NaNbO3 (Pmc21): calculated and measured properties

Band gap. In the lab it is 3.52 eV (optical gap, orthorhombic, powder, diffuse reflectance Tauc plot). Calculations give 3.84 eV with HSE, 2.86 eV with r2SCAN+rVV10, 2.47 eV with GGA-PBE, 2.89 eV with r²SCAN and 4.52 eV with DD-r2SCANH with spin-orbit coupling.

Volume. Experiment gives 12.28 Å³/atom (diffraction). Calculations give 11.89 Å³/atom with r²SCAN, 11.71 Å³/atom with r2SCAN+rVV10 and 12.33 Å³/atom with GGA-PBE.